Calculated properties

crystal, space group, case, theory, mean atomic volume [A^3/atom], expt.
L21 ScNi2Sn, -, -, r²SCAN, 15.0, volume 15.10 Å³/atom (diffraction)
white tin (tin), -, at 1.5 GPa, GGA-PBEsol, 26.2, Sn (I41/amd) at ambient pressure: volume 27.05 Å³/atom (diffraction)
rhombohedral TaMo2B6, No. 166, -, GGA-PBE, 9.0, -
zinc-blende aluminum phosphide, No. 216, -1% uniaxial strain along [001], PET-OMAD-S (machine-learned potential), 20.4, -
MAX-phase Ti2AlN, -, -, DFT-LDA, 12.5, -
Ga2BP3, P3m1, -, PBE+D3, 17.5, -
trigonal YAlN2, No. 156, -, DFT-LDA, 13.8, -
tetragonal HfSiC2, No. 115, -, AM05, 13.0, -
epsilon-iron monosilicide, -, at 6 GPa, GGA-PBEsol, 10.4, -
B2 MgAg, -, -, DFT-LDA, 17.0, volume 18.00 Å³/atom (diffraction)
NbMo2CN2, P-6m2, -, GGA-PBEsol, 10.2, -
graphite (carbon), No. 194, +1.2% biaxial strain in the (0001) plane, optB88-vdW, 9.0, unstrained C (P63/mmc): volume 8.82 Å³/atom (diffraction)
cubic titanium, No. 225, -, AM05, 16.7, Ti (P63/mmc): volume 17.64 Å³/atom (diffraction)
antifluorite lithium selenide, -, -, GGA-PBE, 18.1, volume 18.05 Å³/atom (diffraction)
rock-salt tin arsenide, No. 225, -, GGA-PBE, 24.4, -
tetragonal ordered AlAs0.5Sb0.5, No. 115, at 2 GPa, r²SCAN, 25.3, -
CuAu-ordered Ga0.5Al0.5N, No. 115, -, TPSS, 11.1, -
InScAl2N4, I-4, -, PET-MAD-S 1.6 (machine-learned potential), 12.5, -
alpha-WB, I41/amd, -, PET-OMAD-S (machine-learned potential), 10.3, volume 10.27 Å³/atom (diffraction)
wurtzite zinc sulfide, -, -, GGA-PBE, 20.1, volume 19.81 Å³/atom (diffraction)
vacancy-ordered double perovskite Rb2WCl6, No. 225, -, GGA-PBEsol, 26.5, "volume 27.42 Å³/atom (293 K, diffraction)"
rock-salt ScN, Fm-3m, -, GGA-PBEsol, 11.1, volume 11.46 Å³/atom (diffraction)
LaI, P63/mmc, -, r²SCAN, 33.5, volume 32.46 Å³/atom (diffraction)
trigonal titanium aluminide, No. 164, 4 + 4 superlattice, r²SCAN, 16.7, -